Computed values

monoclinic Ca3Mn6S2I16 [Cm], intermediate pair configuration | DFT-HSE06 | computed widest band gap in the vicinity of the Fermi level: 2.516 eV | total spin magnetic moment of the cell: 28 μ_B | highest spin moment of any atom: 4.543 μ_B
Zn3V2O8 [Cmce], Ge substituting for Zn (site 1 of 2), 1 in 6 | r2SCAN50 (remark: doubtful) | computed widest band gap in the vicinity of the Fermi level: 5.408 eV [experimental value: undoped Zn3V2O8 (Cmce): band gap = 2.96 eV (powder, UV-vis absorption edge with integrating sphere)]
monoclinic KScTi2O6 [C2/c], Ca(Sc) center, on 1 of 4 sublattice sites | DFT-HSE06 | computed widest band gap in the vicinity of the Fermi level: 3.100 eV | computed gap between the highest occupied and lowest unoccupied levels: 1.897 eV | total spin magnetic moment of the cell: 1 μ_B | highest spin moment of any atom: 0.464 μ_B
palmierite-type Sr3V2O8, Ga(V) center, on 1 of 4 sublattice sites | DFT-HSE06 | computed widest band gap in the vicinity of the Fermi level: 3.175 eV | computed gap between the highest occupied and lowest unoccupied levels: 0.000 eV | total spin magnetic moment of the cell: 2 μ_B | highest spin moment of any atom: 0.488 μ_B [experimental value: undoped Sr3V2O8 (rhombohedral, R-3m): optical gap = 3.85 eV (fundamental absorption boundary, optical absorption)]
hexagonal Rb2KAs [P63/mmc], P(As) center, on 1 of 8 sublattice sites | DFT-HSE06 | computed widest band gap in the vicinity of the Fermi level: 0.519 eV | computed gap between the highest occupied and lowest unoccupied levels: 0.519 eV
rhombohedral Mg2Cd2Se3Te [R3m], Br(Te) center, on 1 of 4 sublattice sites | r2SCAN+D4 | computed widest band gap in the vicinity of the Fermi level: 1.399 eV | computed gap between the highest occupied and lowest unoccupied levels: 0.000 eV
cubic LiCoC4O4 [P-43m] | DFT-PBEsol | computed widest band gap in the vicinity of the Fermi level: 4.063 eV | computed gap between the highest occupied and lowest unoccupied levels: 4.063 eV
tetragonal RbNbAsO5Cl [P4/nmm], Zr(Nb) center, on 1 of 4 sublattice sites | vdW-DF-cx (remark: doubtful) | computed widest band gap in the vicinity of the Fermi level: 1.716 eV
Hf3SiO8 [P-43m], Ge substituting for Si, 1 in 4 | DFT-r2SCAN | computed widest band gap in the vicinity of the Fermi level: 4.812 eV | computed gap between the highest occupied and lowest unoccupied levels: 4.812 eV
Ga4Al4P5As3 [Pmm2], neutral P-on-Ga antisite (site 2 of 4), 32-atom cell | optPBE-vdW (remark: doubtful) | computed widest band gap in the vicinity of the Fermi level: 0.400 eV
rhombohedral NaBiF6 [R-3] | SCAN+rVV10 | computed widest band gap in the vicinity of the Fermi level: 5.306 eV | computed gap between the highest occupied and lowest unoccupied levels: 3.786 eV
Cu2HgSiSe4 [Pmn21], Sn substituting for Si, 1 in 4 | DFT-HSE06 | computed widest band gap in the vicinity of the Fermi level: 0.894 eV | computed gap between the highest occupied and lowest unoccupied levels: 0.894 eV
rhombohedral Ga2Al3N5 [R3m], neutral Vac(N) center (site 1 of 5), supercell of 40 atoms | DFT-HSE06 (remark: doubtful: the k-mesh, or the interpolation on it, may be too coarse) | computed widest band gap in the vicinity of the Fermi level: 2.068 eV | total spin magnetic moment of the cell: 0.500 μ_B | highest spin moment of any atom: 0.072 μ_B [experimental value: Ga2Al3N5 (alloy, P63mc): band gap = 5.0 eV (film, 10 K, band-edge photoluminescence peak)]
monoclinic Cd4Hg3ZnS8 [Pm], In(Hg) center (site 3 of 3), x_In = 16.7% | DFT-r2SCAN | computed widest band gap in the vicinity of the Fermi level: 0.823 eV | computed gap between the highest occupied and lowest unoccupied levels: 0.000 eV
Ba3CaSe4 [Cmmm] | DSH | computed widest band gap in the vicinity of the Fermi level: 3.402 eV | computed gap between the highest occupied and lowest unoccupied levels: 3.402 eV
monoclinic SiP2O7 [P21/c], neutral O(i) center, supercell of 40 atoms | DFT-r2SCAN | computed widest band gap in the vicinity of the Fermi level: 5.642 eV | computed gap between the highest occupied and lowest unoccupied levels: 5.642 eV